Simulation summary

| crystal | symmetry | method | result | measured |
|---|---|---|---|---|
| Sc6WO12 (scandium tungsten oxide) | R-3, rhombohedral | r2SCAN | net moment 0.00 μB per atom | - |
| PbMn2O4 (lead manganese oxide) | Ama2, orthorhombic | r2SCAN+U+rVV10 | density 7.33 g/cm³; energy above competing phases 48 meV/atom | - |
| alpha-cristobalite silicon dioxide | - | PBE | volume 15.3 Å³ per atom | volume = 14.27 Å³/atom (296 K, diffraction) |
| BeCN2 | R3m | r2SCAN, of the electrons alone | refractive index 1.871; birefringence 0.543 | - |
| Ca4PtO6 | R-3c | r2SCAN+rVV10 | energy of formation -2.64 eV per atom | - |
| CuBa2O2Cl | R-3m, rhombohedral | HSE06 | calculated least direct gap 3.88 eV | - |
| TiPtSi (titanium platinum silicide) | P-62m, hexagonal | r2SCAN | shear modulus 99.9 GPa; Young's modulus 258 GPa | - |
| YScB2O6 | R-3, rhombohedral | r2SCAN | volume 10.9 Å³ per atom | - |